DFT results

Q: What does PBEsol give for a 2D slab of Sb2S3 (+1.5% biaxial strain in its plane)?
A: The CBM depth below vacuum is 4.36 eV.

Q: What does MACE-MPA-0 (machine-learned potential) give for SnC (space group R3m, No. 160)?
A: The frequency of the lowest Γ-point optical mode (negative values denote imaginary frequencies) is 50.10 1/cm.

Q: What does PBE give for In4Cr2Sc5 (space group Pbam, No. 55)?
A: The a-axis length is 7.758 Å, the lattice parameter b is 17.98 Å and the length of lattice vector c is 3.346 Å.

Task: estimate the rigid-ion Morse (force field) result for rutile SnO2 (at 12 GPa) (remark: without LO-TO splitting).
Answer: ω_max(Γ) 926 1/cm
Experimentally, SnO2 (rutile (cassiterite), P42/mnm) at ambient pressure has a highest zone-centre phonon of 773 cm⁻¹ (Raman).

Task: estimate the MS2 result for RhPtCu2 (space group P4/mmm).
Answer: magnetization M 0.30 μB per atom

Q: What does PBE+D3 give for defect chalcopyrite CdGa2Te4 (space group I-4)?
A: The theoretical smallest valence-to-conduction band gap at the same k-point is 1.101 eV.

Q: What does PBE+D3(BJ) give for NbW2TiS8 (space group P3m1, No. 156) (-1% biaxial strain in the (0001) plane)?
A: The density of states within about 0.4 eV of the Fermi energy is 0.294 states/eV per atom, the elastic strain energy is 3.233 meV per atom and the average of the two in-plane principal stresses (tension taken as positive) is -2.713 GPa.

Q: What does PBE give for NbTiSr2O6 (space group P4/mmm, No. 123) (+1.5% uniaxial strain along [100])?
A: The length of lattice vector c is 7.981 Å, the density is 5.276 g/cm^3, the avg. NN distance rNN is 2.149 Å, the distance from strontium to the closest atom in its first coordination shell is 2.737 Å, the maximum first-shell bond length around strontium is 2.937 Å and the mean ε_trans is -0.317 %.

Q: What does PBEsol give for Zn2SeTe (space group P3m1, No. 156) (remark: without LO-TO splitting)?
A: The ω_max(Γ) is 212 1/cm.

Q: What does AM05 give for Li3LaPBi (space group P3m1, No. 156)?
A: The ΔHf is -0.83 eV per atom.

Q: What does PBE0@PBE give for Si2COS (space group Cc, No. 9)?
A: The theoretical smallest valence-to-conduction band gap at the same k-point is 4.573 eV.

Q: What does r2SCAN give for VMgO3 (space group Cmcm, No. 63)?
A: The magnetization M is 0.20 μB per atom.

Q: What does PBE+D3 give for LiZn (space group R-3m)?
A: The ΔHf is -0.17 eV per atom.

Q: What does PBEsol give for Ta2AsP (space group Imm2, No. 44) (-1% biaxial strain in the (001) plane)?
A: The density of states within about 0.2 eV of the Fermi energy is 0.136 states/eV per atom, the elastic strain energy is 3.963 meV per atom and the average of the two in-plane principal stresses (tension taken as positive) is -3.846 GPa.

Q: What does GW (G0W0@PBE) give for NbScO4 (space group P-4m2, No. 115)?
A: The theoretical band gap is 2.92 eV.
In the lab, NbScO4 (monoclinic wolframite-type, P2/c) shows a band gap of 4.8 eV (powder, UV-vis diffuse reflectance).

Q: What does RPBE give for TiSiO4 (space group Cmmm, No. 65) (-2.25% uniaxial strain along [100], other dimensions held)?
A: The elastic strain energy is 7.578 meV per atom and the uniaxial tensile stress (negative in compression) is -11.35 GPa.

Q: What does PBEsol give for CdInAlO4 (space group R3m)?
A: The bulk modulus B is 163 GPa.

Q: What does PBEsol give for Ti3WO8 (space group C2/m, No. 12) (+2% biaxial strain in the (001) plane) (remark: doubtful: the run may have ended in a false, metastable or unconverged electronic or spin state)?
A: The magnetization M is 0.06 μB per atom.

Q: What does WC give for Mo2Ta2HfC5 (space group C2/m, No. 12) (+3% shear strain between [100] and [010])?
A: The density of states within about 0.2 eV of the Fermi energy is 0.301 states/eV per atom.

Q: What does LDA give for InAuO2 (space group P63/mmc, No. 194) (remark: doubtful)?
A: The density of states within about 0.2 eV of the Fermi energy is 0.063 states/eV per atom.

Task: estimate the MACE-MPA-0 (machine-learned potential) result for orthorhombic TaLaO4 (-2.4% biaxial strain in the (001) plane).
Answer: average volume per atom 13.8 Å3/atom
When unstrained TaLaO4 (Cmc21) is measured, the volume is 13.61 Å³/atom (diffraction).

Q: What does PET-OMAD-S (machine-learned potential) give for a 2D slab of WSeTe?
A: The frequency of the lowest Γ-point optical mode (negative values denote imaginary frequencies) is 137.3 1/cm.

Task: estimate the PBE result for Cs2TlVF6 (space group Fm-3m).
Answer: magnetization M 0.20 μB per atom

Q: What does LDA give for Zr2RuNiSi2 (space group R-3m)?
A: The average volume per atom is 16.9 Å3/atom.